Simulation summary

| compound | symmetry | case | theory | remark | result | experiment |
|---|---|---|---|---|---|---|
| Ni2Ta3Si | Fd-3m | - | PBEsol | - | unit cell dimension a 11.07 Å; ρ_calc 13.49 g/cm³; average nearest-neighbor distance ⟨dNN⟩ 2.520 Å; shortest Ni nearest-neighbour distance 2.391 Å; longest Ni bond length in the first coordination shell 2.716 Å | - |
| rhodium ditelluride | Pnnm | ε_[010] = +0.5%, uniaxial | PBE | - | V/N 25.2 Å^3/atom | unstrained RhTe2 (Pa-3): volume 22.27 Å³/atom (diffraction) |
| ZnMg2CdS3Se | Cm | (001) biaxial strain, ε = -2.4% | r2SCAN | - | mh* (harmonic average over directions) 0.532 m_0; E_strain 5.420 meV atom⁻¹; average in-plane stress (σxx + σyy)/2 (tensile > 0) -1.564 GPa | - |
| scandium(III) oxide | R-3c | - | LDA | - | computed electronic band gap 4.10 eV | Sc2O3 (Ia-3): band gap 6.0 eV (approximate) |
| δ′-NbN | P63/mmc | +2% uniaxial strain along [0001] | PBEsol | - | frequency of the lowest Γ-point optical mode (negative values denote imaginary frequencies) 178.3 cm-1 | - |
| Sc2YN3 | C2/m | +1% biaxial (100) strain at constant perpendicular cell length | PBE | - | E_strain 3.174 meV atom⁻¹; average in-plane stress (σxx + σyy)/2 (tensile > 0) 4.374 GPa | - |
| CsRbSnF6 | P3m1 | - | optB88-vdW | doubtful | mh* (harmonic average over directions) 8.088 m_0 | - |
| Sn5Ge3 | P-43m | - | MACE-MPA-0 (machine-learned potential) | - | V/N 30.4 Å^3/atom | - |
| SnPdTe2S2 | P2/m | - | r²SCAN+rVV10 | doubtful: it includes the strain energy of another functional's geometry | formation energy from the elements -0.29 eV per atom | - |
| Zn6VTi | P4/mmm | ε_[110] = +0.5%, uniaxial | r2SCAN | - | V/N 14.1 Å^3/atom | - |
| BAs | - | sheet | PBEsol | - | average in-plane Young's modulus Y2D 118.2 N/m | - |
| ordered Ge1.5Si1.5N4 | Pm | (010) biaxial strain, ε = +1.6% | PBEsol | - | computed electronic band gap 2.96 eV | - |